{"formula": "Li4C2N3F3", "sg": "P-62m", "xc": "PBE+D3(BJ)", "E_f [eV per atom]": -0.4}
{"formula": "ordered NbAs0.25P0.75", "sg": "Cc", "case": "Cc order with 50% unlike pairs", "xc": "DFT (PBEsol)", "relative energy vs. C2 ordering [meV atom⁻¹]": -1.272}
{"formula": "rock-salt strontium selenide", "sg": "Fm-3m", "xc": "GW (G0W0@LDA)", "calculated bandgap energy [eV]": 3.4, "experimental value": "band gap = 3.81 eV (NaCl type, single crystal, 2 K, indirect, X conduction band to Γ valence band)"}
{"formula": "CrSi", "sg": "F-43m", "xc": "SCAN", "calculated bandgap energy [eV]": 0.0, "experimental value": "CrSi (P213): band gap = 0 eV (metallic, no gap)"}
{"formula": "SnSe2O6", "sg": "Pa-3", "case": "-0.75% uniaxial strain along [001]", "xc": "r2SCAN meta-GGA", "strain energy per atom [meV atom⁻¹]": 0.139, "uniaxial stress (+ tensile, − compressive) [GPa]": -0.270}
{"formula": "HfNiSi2", "sg": "Pmn2_1", "case": "+1.5% biaxial strain in the (001) plane, other dimensions held", "xc": "CHGNet 0.3.0 (machine-learned potential)", "strain energy per atom [meV atom⁻¹]": 6.066, "average of the two in-plane principal stresses (tension taken as positive) [GPa]": 4.337}
{"formula": "PtSe2 (platinum diselenide)", "case": "2D sheet", "xc": "HSE06@PBE", "IP [eV]": 6.1}
{"formula": "Mg2ZnO3", "sg": "P-3m1", "case": "+2% uniaxial strain along [0001]", "xc": "DFT (PBE)", "average electron effective mass [m_e]": 0.29}
{"formula": "wurtzite aluminum nitride", "case": "-1.5% biaxial strain in the (0001) plane", "xc": "DFT (PBE)", "remark": "without LO-TO splitting", "top zone-centre optical mode [1/cm]": 720, "experimental value": "AlN (F-43m): highest zone-centre phonon = 646 cm⁻¹ (film, infrared spectroscopic ellipsometry)"}
{"formula": "tetragonal lead titanate", "case": "+3% uniaxial strain along [110]", "xc": "GW (G0W0@PBE)", "calculated bandgap energy [eV]": 3.7}
{"formula": "cubic perovskite cesium lead fluoride", "xc": "HSE06 hybrid DFT", "calculated bandgap energy [eV]": 4.0}
{"formula": "LiCaSb", "sg": "P4/nmm", "xc": "DFT (PBEsol)", "remark": "doubtful", "static relative permittivity": 19}
{"formula": "TaMnZn", "sg": "Ama2", "xc": "DFT (PBE)", "density of states N(E) averaged over approximately EF ± 0.4 eV [states/eV per atom]": 0.914}
{"formula": "WNbSe2Te2", "sg": "P3m1", "case": "+1.6% biaxial strain in the (0001) plane", "xc": "rev-vdW-DF2", "strain component in the direction normal to (0001) [%]": -0.842}
{"formula": "CdI2-type MgI2", "sg": "P-3m1", "case": "-2% biaxial strain in the (0001) plane", "xc": "HSE06 hybrid DFT", "calculated min. direct gap [eV]": 4.870}
{"formula": "cesium silver indium chloride double perovskite", "xc": "HSE06@PBE", "calculated bandgap energy [eV]": 2.3}
{"formula": "CoPtNi2", "sg": "P4mm", "xc": "DFT (PBEsol)", "density of states N(E) averaged over approximately EF ± 0.2 eV [states/eV per atom]": 1.324, "average vF [10⁵ m/s]": 2.748, "DOS spin polarization near EF [%]": -69.32, "maximum atom-resolved spin moment [μ_B]": 1.862}
{"formula": "Ni", "sg": "Fm-3m", "xc": "r2SCAN meta-GGA", "D(EF) [states/eV per atom]": 1.248, "average vF [10⁵ m/s]": 3.586, "DOS spin polarization near EF [%]": -76.94, "maximum atom-resolved spin moment [μ_B]": 0.721, "experimental value": "ordered moment = 0.62 μB (for Ni, neutron scattering)"}
{"formula": "ordered Sn0.125Si0.875", "sg": "P-43m", "case": "-0.5% biaxial strain in the (001) plane", "xc": "GW (G0W0@PBE)", "calculated bandgap energy [eV]": 0.6}
{"formula": "Sn3CuO4", "sg": "R3m", "case": "at 1 GPa", "xc": "DFT-LDA", "maximum atom-resolved spin moment [μ_B]": 0.000}
{"formula": "TiVO4", "sg": "P21/c", "case": "-0.8% uniaxial strain along [100]", "xc": "PET-OMat-S (machine-learned potential)", "strain energy per atom [meV atom⁻¹]": 0.446, "uniaxial stress (+ tensile, − compressive) [GPa]": -1.656}
{"formula": "zinc-blende Si0.5Ge0.5", "xc": "GFN1-xTB (tight binding)", "Voigt–Reuss–Hill shear modulus [GPa]": 39.41, "isotropic Young's modulus in the Voigt–Reuss–Hill (VRH) scheme [GPa]": 100.9, "elastic stiffness coefficient c11 [GPa]": 114.8, "elastic stiffness coefficient c12 [GPa]": 57.25, "elastic stiffness coefficient c44 [GPa]": 48.65, "νH": 0.280}
{"formula": "Co2Ag2Al3", "sg": "Cm", "xc": "EAM (force field)", "remark": "doubtful: it relaxed to a cell whose proportions differ from the given one's by over 8%", "average volume per atom [Å^3/atom]": 15}
{"formula": "Mg2Pt", "sg": "P6_222", "case": "+1% biaxial strain in the (10-10) plane", "xc": "r2SCAN meta-GGA", "unit-cell edge length c [Å]": 13.29, "theoretical density [g/cm³]": 7.128, "avg. NN distance rNN [Å]": 2.727, "shortest Mg–neighbor distance in the first coordination shell [Å]": 2.697, "distance from Mg to its farthest first-shell neighbor [Å]": 3.571, "strain component in the direction normal to (10-10) [%]": -0.725}